Simulation summary

[r2SCAN] delafossite PdCoO2, (11-20) facet, 7.0 Å thick layer: work function = 4.66 eV; vs experiment: PdCoO2 (R-3m): work function = 7.8 eV (single crystal, (0001) face, scanning tunnelling microscopy)